r²SCAN predicts that BaLa2O2 (space group I4/mmm) (+3% biaxial strain in the (110) plane, other dimensions held) has a strain energy per atom of 11.84 meV/atom and a half-trace of the in-plane stress tensor (compression negative) of 1.817 GPa.
r²SCAN predicts that ZnTiGa₂ (space group P4/mmm) has a θD from the mean sound velocity of 438.4 K.
MACE-MPA-0 (machine-learned potential) gives Li₂ScInS₄ (space group P222₁) a ΔEf of -1.28 eV/atom.
r2SCAN+rVV10 gives TaWIrNi₅ (space group Amm2) a DOS near EF (about ±0.2 eV) of 0.629 states/eV per atom.
r2SCAN+D3(BJ) gives C₄H₆N₂S₂Ge (space group Pmmn) a theoretical band gap of 3.69 eV.
r²SCAN gives orthorhombic perovskite calcium zirconate (biaxial ε∥ = +2.4%, (010) plane) an atomic volume of 13.4 Å3/atom. In experiments on unstrained CaZrO3 (Pnma), the volume is 12.87 Å³/atom (diffraction).
r²SCAN gives IrB₂ (iridium diboride) (space group Pmmn) a ΔEf of -0.11 eV/atom.
rVV10 predicts that TiWSe₄ (space group P2/m) (remark: without LO-TO splitting) has a highest Γ-point phonon frequency of 300 cm^-1.
GGA-PBEsol gives TaNbMo₂ (space group Pmmm) a bulk modulus K of 237 GPa.
rev-vdW-DF2 predicts that Ge₅S₆ (space group R3̄m) has a DOS near EF (about ±0.4 eV) of 0.386 states/eV per atom.
r2SCAN+D3(BJ) gives Sn3S3Se2Te (space group P3m1) (+0.8% biaxial strain in the (0001) plane) (remark: doubtful: the average over energy may be far from the value at the Fermi level itself, and can even change the other way) a DOS near EF (about ±0.2 eV) of 0.130 states/eV per atom.
MACE-MPA-0 (machine-learned potential) gives HfPdAgAl (space group F-43m) an atomic volume of 17.3 Å3/atom.
MACE-MPA-0 (machine-learned potential) predicts that Ti4FeZn (space group P4/mmm) has a frequency of the lowest Γ-point optical mode (negative values denote imaginary frequencies) of 115.4 cm^-1.
HSE06+D3(BJ) predicts that C₁₆H₁₁ClO (space group P1) (+2.25% uniaxial deformation along [010]) (remark: doubtful) has an electron effective mass of 5.73 m_0.
GGA-PBEsol predicts that NpFe2Si2 (space group I4/mmm) (+4.5% biaxial strain in the (001) plane) has a mean distance to the closest neighbouring atom of 2.443 angstrom and a lattice strain Δd/d0 of the (001) planes of -3.150 %.
WC gives Sr4PSbICl (space group P-1) (P2/m order) a theoretical band gap of 1.34 eV.
r²SCAN gives GeSi₇ (space group Cm) (biaxial ε∥ = -1.6%, (010) plane) an a-axis lattice constant of 12.61 angstrom, a unit-cell parameter b of 3.897 angstrom, a c-axis lattice parameter of 6.584 angstrom, a mass density of 2.807 g/cm^3, a mean distance to the closest neighbouring atom of 2.331 angstrom and a smallest first-neighbour distance of germanium of 2.367 angstrom.
PBEsol+SOC gives TlPrS₂ (space group R3̄m) (in the KPrS₂ lattice) a net magnetic moment μ of 0.49 Bohr magnetons per atom.
GGA-PBEsol gives MgCd₆S₇ (space group R3m) (under biaxial strain of +1.5% in the (0001) plane, other dimensions fixed) an electron effective mass of 0.13 m_0.
r2SCAN+rVV10 gives Zn₈Te₃Se₅ (space group Cm) a ΔEf of -0.58 eV/atom.
HSE predicts that BaSP₂O₈ (space group C2/m) has a mean S-site bond distance (CN = 6) of 1.911 angstrom.
r2SCAN+rVV10 predicts that Co2Ga2Se5 (space group P-3m1) (at 4.5 GPa) has an atomic volume of 19.1 Å3/atom.
PBEsol+D3(BJ) predicts that Al₅PAs₃Sb (space group Imm2) (ordering with Imm2 symmetry, 40% of pairs unlike) has an atomic volume of 22.9 Å3/atom.
MACE-MPA-0 (machine-learned potential) gives Pd5AuSn4 (space group Immm) a frequency of the lowest Γ-point optical mode (negative values denote imaginary frequencies) of 31.95 cm^-1.